Simulation summary

optPBE-vdW predicts that C$_{4}$Cl$_{6}$Ge$_{2}$O$_{4}$Ru (P2$_{1}$/c, No. 14) (at 4 GPa) has an effective mass of electrons of 6.06 mₑ.
MGGAC gives BiInNa$_{2}$I$_{6}$ (R3, No. 146) a calculated direct band gap of 1.958 eV.
DFT (LDA) predicts that NiBa$_{2}$O$_{3}$F (P4/nmm, No. 129) has a DOS within ~0.4 eV of E$_{F}$ of 0.538 states/eV per atom, a spin polarization around the Fermi energy of -3.56 % and a maximum local spin moment of 0.528 μB.
MACE-MPA-0 (machine-learned potential) predicts that TaLaSr$_{2}$O$_{6}$ (C2/m, No. 12) (remark: without LO-TO splitting) has a top zone-centre optical mode of 728 cm^-1.
DFT-PBEsol gives ZnAuPt$_{2}$Ba$_{4}$ (P$\bar{6}$m2, No. 187) ((11$\bar{2}$0) plane strained biaxially by +1.6%) a volume per atom of 37.9 Å3/atom.
DFT-PBEsol predicts that Al$_{4}$CoPt$_{5}$ (P4/mmm, No. 123) has a magnetic moment of 0.19 μB per atom.
DFT-PBEsol gives Cr$_{5}$Ti$_{3}$ (Im$\bar{3}$m, No. 229) (cell parameters taken from V$_{3}$Cr$_{5}$) a magnetic moment of 0.00 μB per atom.
DFT-PBEsol gives Fe2Pt3Pd7 (C2/m) (on the lattice of Fe2Pt3Ni7) a magnetic moment of 0.70 μB per atom.
DFT-PBEsol predicts that Zn$_{3}$Sn (Pm$\bar{3}$m, No. 221) (cell parameters taken from SnNi$_{3}$) has a DOS within ~0.2 eV of E$_{F}$ of 0.227 states/eV per atom, an average v$_{F}$ of 17.21 10⁵ m/s, a polycrystalline shear modulus in the Voigt-Reuss-Hill approximation of 72.37 GPa, a Young's modulus (Voigt–Reuss–Hill average) of 201.3 GPa, a C11 of 461.2 GPa and a C12 of 229.5 GPa.
r²SCAN+D3(BJ) predicts that C28H12F4N4O2S2 (P-1) (at 2 GPa) (remark: without LO-TO splitting) has a top zone-centre optical mode of 3225 cm^-1.
DFT-r2SCAN predicts that Sr3Mg3In2Ga (P-62m) has a volume per atom of 29.7 Å3/atom.
DFT-HSE06 predicts that CaPtSe3 (P63/mmc) (remark: doubtful: it includes the strain energy of another functional's geometry) has a ΔE$_{f}$ of -0.80 eV per atom.
DFT-HSE06 predicts that Ba2ZrSnO6 (P4/mmm) has an effective mass of electrons of 0.39 mₑ.
optB88-vdW predicts that Ga$_{2}$Mn$_{2}$Y$_{2}$C (C2/m, No. 12) (remark: doubtful: the result may owe much to the strain of another method's geometry) has a maximum local spin moment of 1.977 μB.
GLLB-SC predicts that Cu$_{2}$SrSiS$_{4}$ (P$\bar{4}$2c, No. 112) has an effective mass of electrons of 0.29 mₑ.
DFT-r2SCAN predicts that In$_{2}$TlCsICl$_{3}$ (P1, No. 1) (ordered, space group P1, 45% unlike pairs) has a volume per atom of 36.8 Å3/atom.
DFT-PBEsol gives PdNiCo$_{2}$Fe (P$\bar{1}$, No. 2) (ordered, space group P$\bar{1}$, 60% unlike pairs) a magnetic moment of 1.39 μB per atom.
MACE-MPA-0 (machine-learned potential) predicts that Zn$_{2}$Ag$_{9}$ (C2/m, No. 12) has a polycrystalline shear modulus in the Voigt-Reuss-Hill approximation of 23.18 GPa, a Young's modulus (Voigt–Reuss–Hill average) of 63.42 GPa, a Poisson's ratio from the Hill-averaged bulk and shear moduli of 0.368, a v$_{L}$ (polycrystal) of 3.412 km s⁻¹, a shear sound speed (polycrystalline) of 1.558 km s⁻¹ and a Debye temperature (elastic) of 201.7 K.
DFT-PBEsol gives NaTl$_{2}$SbO$_{4}$ (I$\bar{4}$, No. 82) a theoretical density of 6.540 g/cm³, a mean nearest-neighbor separation of 2.151 Å, an a-axis length of 5.801 Å, a lattice parameter c of 9.317 Å and a mean distance between the thallium site and the 4 closest atoms of 2.698 Å.
r²SCAN+rVV10 predicts that BiAlMg$_{2}$O$_{6}$ (R3, No. 146) ((0001)-plane biaxial strain: +1.6%, cell clamped out of plane) has a calculated direct band gap of 2.191 eV.
SCAN predicts that Mg3YTe4 (Cmmm) (+3% biaxial strain in the (001) plane) has a volume per atom of 28.6 Å3/atom.
DFT-r2SCAN predicts that InCu$_{3}$SrS$_{4}$ (Ama2, No. 40) has a harmonic average of the effective mass of holes over crystal directions of 0.812 mₑ.
DFT-r2SCAN predicts that CoNi5Cu4 (P4/mmm) (-2.4% uniaxial strain along [100]) has a magnetic moment of 0.37 μB per atom.
DFT-HSE06 predicts that ilmenite-type magnesium metagermanate (ordered, space group R$\bar{3}$, 25% unlike pairs) has an a-axis length of 4.936 Å, a lattice parameter c of 13.74 Å, a theoretical density of 4.981 g/cm³ and a mean nearest-neighbor separation of 1.891 Å. In experiments on MgGeO3 (R-3), a = 4.937, c = 13.741 Å (298 K, X-ray powder diffraction). In experiments on MgGeO3 (ilmenite, R-3), the density is 4.97 g/cm³.
GAM predicts that PbHg4S5 (I4/mmm) (at 1 GPa) has a volume per atom of 24.1 Å3/atom.
PET-MAD-S 1.6 (machine-learned potential) gives RhSbS (Pmn2$_{1}$, No. 31) a polycrystalline shear modulus in the Voigt-Reuss-Hill approximation of 66.19 GPa, a Young's modulus (Voigt–Reuss–Hill average) of 168.3 GPa, a Poisson's ratio from the Hill-averaged bulk and shear moduli of 0.272, a v$_{L}$ (polycrystal) of 5.350 km s⁻¹, a shear sound speed (polycrystalline) of 2.995 km s⁻¹ and a Debye temperature (elastic) of 370.3 K.
DFT-PBEsol gives In$_{4}$Ba$_{3}$O$_{9}$ (R32, No. 155) a harmonic average of the effective mass of holes over crystal directions of 1.537 mₑ.
HSE12 gives LaSnSbO6 (P-31m) (remark: doubtful: it includes the strain energy of another functional's geometry) a total energy with respect to the P312-ordered phase of 42.26 meV atom⁻¹.
TPSS predicts that AlFeSi$_{2}$ (Cmcm, No. 63) (ε = +4.5% along [001], all other strain components zero) has a DOS within ~0.2 eV of E$_{F}$ of 0.374 states/eV per atom.
DFT-HSE06 gives Ta$_{2}$O$_{5}$ (tantalum(V) oxide) (Pmmn, No. 59) a calculated direct band gap of 4.118 eV. Experiment gives Ta2O5 (Amm2) a band gap of 4.0 eV (powder, diffuse reflectance).
DFT-PBEsol gives PtMn$_{3}$N (P$\bar{4}$m2, No. 115) a ΔE$_{f}$ of -0.45 eV per atom.
DFT-HSE06 predicts that ZnN6 (C2) (+0.8% biaxial strain in the (010) plane) (remark: doubtful) has an effective mass of electrons of 1.49 mₑ.